| formula | space group | system | theory | result | measured |
|---|---|---|---|---|---|
| HfGeO$_{4}$ (hafnium germanate) | Cmmm | -2.4% isotropic strain within the (100) plane | WC | mean atomic volume 10.7 A^3/atom | unstrained HfGeO4 (I41/a): volume = 10.34 Å³/atom (diffraction) |
| V (vanadium) | Pm-3n | - | DFT (r2SCAN) | DOS near E$_{F}$ (about ±0.2 eV) 1.146 states/eV per atom; arithmetic mean of the Voigt and Reuss shear moduli 42.53 GPa; Young's modulus E in the Hill approximation 119.0 GPa; elastic tensor component C$_{11}$ 251.9 GPa; elastic tensor component C$_{12}$ 166.9 GPa; elastic tensor component C$_{44}$ 42.56 GPa | V (Im-3m): shear modulus = 48.1 GPa (ultrasonic); V (bcc, Im-3m): Young's modulus = 131 GPa (298 K) |
| HfSi (hafnium monosilicide) | Cmmm | - | DFT (PBEsol) | DOS near E$_{F}$ (about ±0.2 eV) 0.418 states/eV per atom; mean Fermi velocity ⟨v$_{F}$⟩ 5.237 10⁵ m/s | - |
| Sc2SbTe | Pmmn | - | hybrid DFT (HSE06) | formation energy per atom -1.27 eV/atom | - |